## hexagonal ordered W0.5Mo0.5Se2 in No. 187
rev-vdW-DF2 results
volume per atom: 21 Å³ per atom

## cubic SnRuSr2O6 in No. 225
PBE results
cell length a: 8.090 Å
ρ: 6.159 g cm⁻³
mean nearest-neighbour (NN) spacing: 2.175 Å

## YSc2InN4 in I-4m2, +2% biaxial strain in the (001) plane, other dimensions held
LAK results
calculated direct band gap: 1.405 eV

## In4SbAs3 in P-43m
PET-MAD-S 1.6 (machine-learned potential) results
isotropic shear modulus μ (Hill approximation): 22.58 GPa
E_VRH: 59.11 GPa
elastic stiffness coefficient c11: 70.66 GPa
elastic stiffness coefficient c12: 42.09 GPa
elastic stiffness coefficient c44: 30.68 GPa

## AgGaCl4 in C2/m
PBE+D3(BJ) results
ρ: 3.843 g cm⁻³
mean nearest-neighbour (NN) spacing: 2.430 Å
cell length a: 11.77 Å
cell length b: 3.602 Å
cell length c: 6.729 Å
conventional-cell β: 104.7 °

## hcp Cd in P63/mmc, at 1.5 GPa
PET-OMAD-S (machine-learned potential) results
volume per atom: 20 Å³ per atom
observed: Cd (P63/mmc) at ambient pressure: volume 21.59 Å³/atom (diffraction)

## tetragonal ordered Hf0.5Zr0.5N in No. 123
PBEsol results
volume per atom: 12 Å³ per atom

## WMo3Se8 in Pm
r2SCAN+D3(BJ) results
average nearest-neighbor distance at the 3-coordinate Se site: 2.563 Å

## ordered InSe0.75S0.25, 2D slab
HSE06@PBE results
remark: doubtful
ionization potential: 6.5 eV

## tetragonal AlGa2YN4 in No. 119, in the YSc2AlN4 lattice
PBEsol results
remark: doubtful
density of states N(E) averaged over approximately E_F ± 0.2 eV: 0.046 states/eV per atom

## cubic SnO (stannous oxide) in No. 225
CHGNet 0.3.0 (machine-learned potential) results
maximum zone-centre vibrational frequency of the computational cell: 293.1 cm⁻¹

## orthorhombic ordered TiSe0.5S0.5 in No. 44, +0.75% equibiaxial strain in (100)
PBEsol results
remark: doubtful
density of states N(E) averaged over approximately E_F ± 0.2 eV: 0.211 states/eV per atom

## rhombohedral ordered ZnSn0.5Ge0.5O3 in No. 146
rigid-ion Morse (force field) results
isotropic shear modulus μ (Hill approximation): 108.9 GPa
E_VRH: 278.6 GPa
elastic stiffness coefficient c11: 362.3 GPa
elastic stiffness coefficient c12: 133.2 GPa
elastic stiffness coefficient c13: 133.8 GPa
elastic stiffness coefficient c33: 364.0 GPa

## cubic boron arsenide
PBE results
isotropic shear modulus μ (Hill approximation): 125.5 GPa
E_VRH: 286.2 GPa
elastic stiffness coefficient c11: 267.6 GPa
elastic stiffness coefficient c12: 65.02 GPa
elastic stiffness coefficient c44: 144.8 GPa
observed: shear modulus 128 GPa (zinc blende, single crystal, from measured elastic constants), Young's modulus 388 GPa (cubic, single crystal), C11 285 GPa (cubic, single crystal, 298 K), C12 79.5 GPa (zinc blende, single crystal, from C11 and literature bulk modulus), C44 173 GPa (single crystal, 295 K, picosecond interferometry)

## hexagonal WNBr in No. 187
MACE-MPA-0 (machine-learned potential) results
remark: doubtful: it includes the strain energy of another functional's geometry
E_f: 0.3 eV/atom

## orthorhombic SnIn in No. 67
PET-MAD-S 1.6 (machine-learned potential) results
volume per atom: 27 Å³ per atom